We ran GGA-PBE on TiGe₂O₆(001) surface [#5] (film thickness 11.6 Å) and found that its VBM depth below vacuum is 8.3 eV. We ran r²SCAN on hexagonal sodium antimonide(0001) surface (film thickness 9.5 Å) and found that its average nearest-neighbor distance is 3.082 Å, its height difference between the highest and lowest nuclei in the film is 7.644 Å and its minimum distance between any two atoms is 3.074 Å. When a sheet of Sn2SeS3 [P-3m1] (3 layers) is calculated with HSEsol, the VBM depth below vacuum is 7.0 eV. When Cu₂WP₂Cl₂ [#42] is calculated with r2SCAN+D3(BJ), the electron effective mass m* is 1.19 mₑ. When AuCuAl₄(100) surface [#97] (film thickness 12.3 Å) is calculated with GGA-PBEsol, the WF is 4.4 eV. When SnSSe [#6] is calculated with HSE06@PBE, the calculated energy band gap is 1.4 eV. In the lab, SnSSe (alloy, P-3m1) shows a band gap of 1.59 eV (nanostructure, diffuse reflectance). When ordered Sb₂S₁.₅Se₁.₅ [#31] is calculated with SevenNet-0+D3(BJ) (machine-learned potential), the frequency of the lowest Γ-point optical mode (negative values denote imaginary frequencies) is 19.38 cm-1. When a (0001)-oriented slab of FeRu₃ (thickness ≈ 8 Å) is calculated with GGA-PBEsol (remark: doubtful), the calculated energy band gap is 0.0 eV. When Ni₃Fe [#123] (biaxially strained by +2.4% in the (001) plane) is calculated with WC, the DOS near E_F (about ±0.4 eV) is 0.827 states/eV per atom, the spin polarization around the Fermi energy is -58.97 % and the largest local magnetic moment (spin contribution) is 2.893 Bohr magnetons. Experimentally, unstrained Ni3Fe (Pm-3m) has an ordered moment of 2.75 μB (for Fe, neutron diffraction). We ran LDA on a neutral Al-site vacancy (next to 1 Al and 3 Se) in ordered AlSe₀.₅S₀.₅ [#160] (28 atoms/cell) and found that its calculated largest eigenvalue gap in the neighborhood of the Fermi level is 1.589 eV and its calculated occupied-unoccupied gap is 0.000 eV. When Cu2GaBSe4 [I-4] is calculated with PBE+D3(BJ), the hole conductivity effective mass (directional harmonic mean) is 0.339 mₑ, the shear modulus (VRH average) is 33.69 GPa, the isotropic Young's modulus in the Voigt–Reuss–Hill (VRH) scheme is 88.48 GPa, the C11 is 110.2 GPa and the C12 is 63.14 GPa. When the (101) surface of Zr2Rh [I4/mcm] (10.5 Å film) is calculated with LDA, the DOS near E_F (about ±0.2 eV) is 1.293 states/eV per atom. When strontium bromide(100) surface [#62] (film thickness 5.8 Å) is calculated with GGA-PBE, the average nearest-neighbor distance is 3.078 Å, the height difference between the highest and lowest nuclei in the film is 3.120 Å and the minimum distance between any two atoms is 3.078 Å. When a 2D sheet of 1T-hafnium diselenide (2L) is calculated with r²SCAN, the CBM depth below vacuum is 5.0 eV. We ran r²SCAN on a (11-20) film of Ce2NAs (about 8 Å thick (on the ordered crystal's own axes), with La for the outermost Ce) and found that its magnetization M is 0.2 μB per atom. When a neutral Ta vacancy in TaMoSSe3 [P3m1] (24-atom cell, from the pure elements) is calculated with rev-vdW-DF2 (remark: doubtful: it includes the strain energy of another functional's geometry), the defect formation energy is 3.4 eV.